According to r2SCAN+D3(BJ), C6H8N3S5Re [P-1, triclinic] has an electron effective mass of 3.21 m_e.
According to GAM, Ga2AlAs2Sb [P3m1] has a formation energy of -0.05 eV/atom.
At the HSE06 hybrid DFT level, Ca2MgCu2 [Immm, orthorhombic] (remark: without LO-TO splitting) shows a highest zone-center phonon of 210 cm-1.
At the DFT-LDA level, Mn2Ge [P6_3/mmc, hexagonal] (-3% uniaxial strain along [0001]) (remark: doubtful) shows a volume of 11.4 Å³/atom.
According to rev-vdW-DF2, PbMgSe2 [Amm2, orthorhombic] has a formation energy of -0.73 eV/atom.
According to DFT (PBEsol), Mo15Sn2Se19 [R-3c] (remark: without LO-TO splitting) has a highest zone-center phonon of 316 cm-1.
According to DFT (PBEsol), Au2NbSe [R-3m, rhombohedral] has an elastic constant C13 of 122.0 GPa, an elastic constant C33 of 135.0 GPa, an elastic constant C44 of 58.12 GPa, a Poisson's ratio (Hill average) of 0.414, a longitudinal speed of sound in a polycrystal of 3.636 km/s and a transverse speed of sound in a polycrystal of 1.393 km/s.
At the r2SCAN meta-GGA level, Mg2CuAu3Zn10 [Cm, monoclinic] shows a computed band gap of 0.00 eV.
According to rev-vdW-DF2, SbSeCl [P6_3mc, hexagonal] has a computed band gap of 0.85 eV.
According to DFT (PBEsol), Pb4Po3Te [Pm-3m] has a shear modulus (Hill average) of 25.18 GPa, a Young's modulus (Hill average) of 63.21 GPa, an elastic constant C11 of 120.0 GPa, an elastic constant C12 of 4.63 GPa and an elastic constant C44 of 13.35 GPa.
According to HSE06+D3(BJ), C8H6Se2 [P2_1/c, monoclinic] (remark: without LO-TO splitting) has a highest zone-center phonon of 3261 cm-1.
At the SevenNet-l3i5 (machine-learned potential) level, Hf5Os4Co [P4/mmm] (-3% biaxial strain in the (001) plane) shows a volume of 16.7 Å³/atom.
At the DFT (PBEsol) level, FeAg2Al3Ga3 [P-62m, hexagonal] shows a density of states within about 0.2 eV of the Fermi level of 0.602 states/eV per atom.
According to DFT-LDA, PtN2O2 [R-3m, rhombohedral] (-1.2% uniaxial strain along [1-100]) has a computed smallest direct gap of 2.122 eV.
According to HSE06 hybrid DFT, Ca4NiPd3Zn2 [C2, monoclinic] has a volume of 21.2 Å³/atom.
At the rev-vdW-DF2 level, SnBiSbTe4 [P2_1/m, monoclinic] (remark: doubtful: the gap is so narrow that the bands may be inverted) shows an electron effective mass of 0.10 m_e.
At the DFT (PBEsol) level, beta-iron monoboride [Pnma, orthorhombic] shows a magnetic moment of 0.56 μB/atom. In the lab, it shows a saturation moment per atom of 0.549 μB (powder, magnetometry).
According to DFT (PBEsol), Sr2CoPO6 [Fm-3m, cubic] has a density of states within about 0.2 eV of the Fermi level of 0.378 states/eV per atom, a spin polarisation near the Fermi level of -99.94 %, a shear modulus (Hill average) of 95.05 GPa, a Young's modulus (Hill average) of 241.7 GPa, an elastic constant C11 of 255.6 GPa and an elastic constant C12 of 136.9 GPa.
At the r2SCAN meta-GGA level, ordered InSe1.25S0.75 [Cm, monoclinic] (Cm order with 44% unlike pairs) shows a computed smallest direct gap of 0.582 eV.
According to DFT (PBEsol), Co5Pd [P4/mmm, tetragonal] (+1.5% biaxial strain in the (110) plane) has a density of states within about 0.2 eV of the Fermi level of 1.141 states/eV per atom, a spin polarisation near the Fermi level of -73.23 %, a largest spin moment on one atom of 1.710 μB and a mean in-plane stress, positive in tension of 3.773 GPa.
At the DFT (PBEsol) level, Au2AgSn4 [R-3m, rhombohedral] (at 4.5 GPa) shows a density of states within about 0.2 eV of the Fermi level of 0.380 states/eV per atom.
At the r2SCAN meta-GGA level, LaIrGa5 [P4/mmm, tetragonal] (on the lattice of LaCoGa5) shows a density of states within about 0.2 eV of the Fermi level of 0.276 states/eV per atom.
At the PET-OMAD-S (machine-learned potential) level, MgSbS2I [C2/m, monoclinic] (remark: without LO-TO splitting) shows a highest zone-center phonon of 313 cm-1.
According to r2SCAN50, Cs2InCrCl6 [Fm-3m, cubic] (remark: not the ground state) has a volume of 30.6 Å³/atom.
At the GW (G0W0@r2SCAN) level, Na2LaSbTe3S [Pm, monoclinic] shows a computed smallest direct gap of 2.220 eV.
At the DFT (PBEsol) level, H4FeO2Br2 [C2/m, monoclinic] shows a density of 3.460 g/cm³, a mean distance to the nearest neighbour of 1.393 Å, a lattice constant a of 7.762 Å, a lattice constant b of 8.613 Å, a lattice constant c of 3.669 Å and a β of the conventional cell of 100.0 °.
At the r2SCAN meta-GGA level, ordered Si0.5Sn0.5 [P6_3/mmc, hexagonal] shows a density of 5.418 g/cm³, a mean distance to the nearest neighbour of 2.828 Å, a lattice constant a of 3.875 Å, a lattice constant c of 6.920 Å and a shortest distance from Sn to another atom of 2.828 Å.
At the HSE06 hybrid DFT level, TaAl3 [Fm-3m] shows a density of states within about 0.2 eV of the Fermi level of 0.805 states/eV per atom and a mean Fermi velocity of 4.439 10⁵ m/s.
At the HSE06 hybrid DFT level, CaSn4Se5 [R-3m, rhombohedral] (+2.4% shear strain between [0001] and [11-20]) shows a computed smallest direct gap of 0.219 eV, an energy relative to the unstrained cell of 1.910 meV/atom and a shear stress of 1.093 GPa.
At the PET-OMAD-S (machine-learned potential) level, HfZr5GaSb2 [Amm2, orthorhombic] (-1% biaxial strain in the (001) plane) shows an energy relative to the unstrained cell of 2.185 meV/atom and a mean in-plane stress, positive in tension of -1.697 GPa.
According to HSE03, TiVO4 [Pmc2_1, orthorhombic] (+1.5% biaxial strain in the (001) plane, other dimensions held) has a magnetic moment of 0.17 μB/atom.
At the PET-OMat-S (machine-learned potential) level, Pt5GaAs [P4/mmm] (+1.5% shear strain between [100] and [001]) shows an energy relative to the unstrained cell of 0.738 meV/atom and a shear stress of 0.963 GPa.